r²SCAN predicts that the (100) surface of Au9HgSn2 (C2) (8.7 Å film) has a density of electronic states g(E) within roughly 0.2 eV on either side of the Fermi level of 0.280 states/eV per atom.

r²SCAN predicts that the (100) surface plane of RhLaGe$_3$ (I4mm) (film thickness 4.4 Å) has a density of electronic states g(E) within roughly 0.2 eV on either side of the Fermi level of 0.639 states/eV per atom.

GGA-PBEsol gives ScY (P-6m2) a density of electronic states g(E) within roughly 0.2 eV on either side of the Fermi level of 1.960 states/eV per atom and an average Fermi velocity of 2.359 10⁵ m/s.

GGA-PBEsol gives the (100) surface plane of Pt$_2$Si (I4/mmm) (film thickness 9.8 Å) a density of electronic states g(E) within roughly 0.2 eV on either side of the Fermi level of 0.430 states/eV per atom.

r²SCAN gives the (100) surface plane of NiCoSi$_4$ (Pmmn) (film thickness 7.5 Å) a density of electronic states g(E) within roughly 0.2 eV on either side of the Fermi level of 0.380 states/eV per atom.

DFT-LDA predicts that the (10-10) surface plane of BiMn (P6$_3$/mmc) (film thickness 14.9 Å) has a density of electronic states g(E) within roughly 0.2 eV on either side of the Fermi level of 0.569 states/eV per atom, a spin polarization ratio near the Fermi energy of -8.37 % and a largest atomic spin magnetic moment of 3.544 Bohr magnetons.

GGA-PBE predicts that hexagonal ReB2 (P63/mmc) has a density of electronic states g(E) within roughly 0.2 eV on either side of the Fermi level of 0.211 states/eV per atom.

GGA-PBEsol gives Mn$_2$CsP$_2$ (I4/mmm) a density of electronic states g(E) within roughly 0.2 eV on either side of the Fermi level of 0.669 states/eV per atom, a spin polarization ratio near the Fermi energy of -65.20 % and a largest atomic spin magnetic moment of 1.792 Bohr magnetons. Measurements on Mn2CsP2 (I4/mmm) find an ordered moment of 2.94 μB (for Mn, 3.5 K, neutron powder diffraction).

PW91 predicts that the (10-10) surface plane of ε-TaN (P-62m) (film thickness 6.0 Å) has a density of electronic states g(E) within roughly 0.2 eV on either side of the Fermi level of 0.469 states/eV per atom.

WC gives a (11-20) film of Zr (about 8 Å thick, with Nb for the outermost Zr) a density of electronic states g(E) within roughly 0.2 eV on either side of the Fermi level of 1.394 states/eV per atom.

GGA-PBEsol predicts that a (110) film of TiAu (about 7 Å thick, with Pt for the outermost Au) has a density of electronic states g(E) within roughly 0.2 eV on either side of the Fermi level of 1.166 states/eV per atom, a spin polarization ratio near the Fermi energy of 12.94 % and a largest atomic spin magnetic moment of 0.364 Bohr magnetons.

GGA-PBE gives a (001) surface slab of Nb (~12 Å thick, outermost Nb replaced by Fe) a density of electronic states g(E) within roughly 0.2 eV on either side of the Fermi level of 1.411 states/eV per atom, a spin polarization ratio near the Fermi energy of -17.10 % and a largest atomic spin magnetic moment of 2.358 Bohr magnetons.